Al2GaAs3 [I-4m2], +1% biaxial strain in the (110) plane | DFT (LDA) | a: 3.988 Å | lattice constant c: 17.05 Å | mass density: 4.269 g/cm³ | mean distance to the closest neighbouring atom: 2.447 Å | shortest Al–neighbor distance in the first coordination shell: 2.445 Å | longest Al bond length in the first coordination shell: 2.449 Å
Sn2Ge2SSe3 [Pm], -1.5% biaxial strain in the (001) plane | r2SCAN+rVV10 | a: 8.935 Å | cell length b: 3.857 Å | lattice constant c: 11.26 Å | mass density: 5.575 g/cm³ | mean distance to the closest neighbouring atom: 2.577 Å | shortest Ge–neighbor distance in the first coordination shell: 2.422 Å
HfZrV2Si2Ge2 [Pmm2], -1.5% uniaxial strain along [001] | DFT (PBEsol) | a: 3.967 Å | cell length b: 13.62 Å | lattice constant c: 4.683 Å | mass density: 7.524 g/cm³ | mean distance to the closest neighbouring atom: 2.629 Å | shortest Zr–neighbor distance in the first coordination shell: 2.699 Å
MgFe₁₂Cd₁₂Al₄ [No. 217] | DFT (PBE) | a: 9.876 Å
α-molybdenum diboride [No. 191] | DFT (r2SCAN) | a: 3.020 Å | lattice constant c: 3.327 Å | mass density: 7.431 g/cm³ | mean distance to the closest neighbouring atom: 1.966 Å [experimental value: a = 3.005, c = 3.173 Å (diffraction), density 7780 kg/m³ (AlB2 type)]
Pt₂AgCu₅ [No. 65] | DFT (PBEsol) | a: 7.231 Å | cell length b: 7.587 Å | lattice constant c: 3.788 Å | mass density: 13.04 g/cm³ | mean distance to the closest neighbouring atom: 2.588 Å | shortest Ag–neighbor distance in the first coordination shell: 2.617 Å
ScInAlN₃ [No. 44], uniaxial strain ∥ [100]: -1.5% | DFT (PBE) | a: 3.080 Å | cell length b: 4.559 Å | lattice constant c: 9.403 Å | mass density: 5.753 g/cm³ | mean distance to the closest neighbouring atom: 2.124 Å | shortest Sc–neighbor distance in the first coordination shell: 2.140 Å
Na₆ZnSn₂ [No. 12] | DFT (PBEsol) | a: 9.985 Å | cell length b: 5.429 Å | lattice constant c: 9.231 Å | mass density: 2.955 g/cm³ | mean distance to the closest neighbouring atom: 2.967 Å | conventional-cell β: 98.17 deg [experimental value: a = 10.077, b = 5.473, c = 9.316 Å (single crystal, 293 K, single-crystal X-ray diffraction, on the paper's own axes)]